How well do first-principles methods describe C10H6N2O4 (P-1)?

### Volume
| source | value | notes |
|---|---|---|
| lab | 10.78 Å³/atom | diffraction |
| PET-OMat-S+D3(BJ) (machine-learned potential) | 9.752 Å³/atom | calculated |
| r2SCAN+D4 | 10.04 Å³/atom | calculated |
| r2SCAN+rVV10 | 9.75 Å³/atom | calculated |
| optPBE-vdW | 10.29 Å³/atom | calculated |
| rVV10 | 9.948 Å³/atom | calculated |
| HSE06+D3(BJ) | 10.45 Å³/atom | calculated |
| r2SCAN+D3(BJ) | 9.95 Å³/atom | calculated |
| LDA | 9.146 Å³/atom | calculated |